Simulation summary

Within MACE-MPA-0 (machine-learned potential), sphalerite ZnTe (-3% [110] uniaxial strain) is found to have a volume of 29.5 Å³/atom. Measurements on unstrained ZnTe (F-43m) find a volume of 28.22 Å³/atom (diffraction).
IrFeSr3O6 (R-3c, No. 167) was studied in PBEsol, where its net magnetic moment equals 0.45 μB/atom.
HfSi7C4Ge4 (P3m1, No. 156) was studied in LAK, where its theoretical band gap equals 0.00 eV.
AlGaYN3 (Cm, No. 8) was studied in r²SCAN+rVV10, where its theoretical band gap equals 2.74 eV.
HfO2 (P42/nmc) was studied in HSE06@PBE, where its theoretical band gap equals 6.47 eV. As measured, HfO2 (amorphous) has a band gap of 5.7 eV (electron energy loss spectroscopy).
AlPt2Rh (P3m1, No. 156) (at a pressure of 10 GPa) was studied in MACE-MPA-0 (machine-learned potential), where its volume equals 14.3 Å³/atom.
ordered Cd0.25Zn0.75S0.5Te0.5 (Cmm2, No. 35) (+1% [001] uniaxial strain) was studied in r2SCAN, where its hole mass (harmonic mean over directions) equals 0.288 m_e, its energy relative to the unstrained cell equals 0.254 meV/atom and its uniaxial stress, positive in tension equals 0.394 GPa.
Within MS2, LuLaO3 (R-3c, No. 167) is found to have a lowest optical phonon at the zone centre (negative if imaginary) of -112.8 cm⁻¹.
Within PET-OMat-S (machine-learned potential), Cu3CdO4 (Cm, No. 8) is found to have a shear modulus (Hill average) of 16.48 GPa, a Young's modulus (Hill average) of 47.10 GPa, a Poisson's ratio (Hill average) of 0.429, a longitudinal speed of sound in a polycrystal of 4.712 km/s, a transverse speed of sound in a polycrystal of 1.660 km/s and an elastic Debye temperature of 240.5 K.
Within PBEsol, W3MoO12 (I4mm) (at 3 GPa) is found to have a volume of 13.7 Å³/atom.
Within LDA, Y4Te3 (R-3m, No. 166) is found to have a density of states within about 0.2 eV of the Fermi level of 0.607 states/eV per atom.
ordered W0.5Mo0.5SeTe (P21/m, No. 11) was studied in PBE+D3(BJ), where its lattice constant a equals 6.258 Å, its lattice constant b equals 3.310 Å, its lattice constant c equals 13.23 Å, its density equals 8.507 g/cm³, its mean distance to the nearest neighbour equals 2.611 Å and its β of the conventional cell equals 99.17 °.
Within PBEsol, ordered Si0.5Ge0.5 (P-3m1, No. 164) (-3% [0001] uniaxial strain) (remark: doubtful: the gap is so narrow that the bands may be inverted) is found to have a hole mass (harmonic mean over directions) of 0.263 m_e.
Within PBE, a two-dimensional crystal of NbS2 is found to have a lattice constant a of 3.343 Å, a mean distance to the nearest neighbour of 2.482 Å, a height between the outermost atoms of 3.122 Å, a shortest distance from S to its first shell of neighbours of 2.482 Å and a longest distance from S to its first shell of neighbours of 2.482 Å.
ordered K0.5Na0.5I (R-3m, No. 166) (under biaxial strain of -1.5% in the (0001) plane) was studied in r²SCAN0, where its theoretical band gap equals 5.93 eV.
Within PBEsol, LiY6Ca (P-6m2, No. 187) is found to have a volume of 30.8 Å³/atom.
Mo4W2TaZr (R-3m, No. 166) was studied in PET-OMat-S (machine-learned potential), where its volume equals 16.7 Å³/atom.
Within WC, ordered PbZr0.5Hf0.5O3 (I4mm, No. 107) (in the Pb2ZrTiO6 lattice) is found to have a mean electron effective mass of 0.30 m_e.
D022 Al3Ta was studied in PBEsol, where its density of states within about 0.2 eV of the Fermi level equals 0.158 states/eV per atom, its mean Fermi velocity equals 3.497 10⁵ m/s, its shear modulus (Hill average) equals 109.6 GPa, its Young's modulus (Hill average) equals 260.4 GPa, its elastic constant C11 equals 260.1 GPa and its elastic constant C12 equals 102.6 GPa.
Within r2SCAN, AlCo4Ta (P-3m1, No. 164) (ferromagnetic) is found to have a net magnetic moment of 1.01 μB/atom.
Within PBE, LiSbTe2 (R-3m, No. 166) (under biaxial strain of -3% in the (0001) plane) is found to have an energy relative to the unstrained cell of 11.76 meV/atom and a mean in-plane stress, positive in tension of -2.269 GPa.
delta-WN (+2.4% [1-100] uniaxial strain) was studied in LDA (remark: doubtful), where its energy relative to the unstrained cell equals 9.850 meV/atom.
Within PBEsol, AgCoAl (I4mm) (+3% biaxial strain in the (001) plane) is found to have a lowest optical phonon at the zone centre (negative if imaginary) of 138.7 cm⁻¹.
Within PBE, FeGaIn2Te6 (P-6m2, No. 187) is found to have a net magnetic moment of 0.26 μB/atom.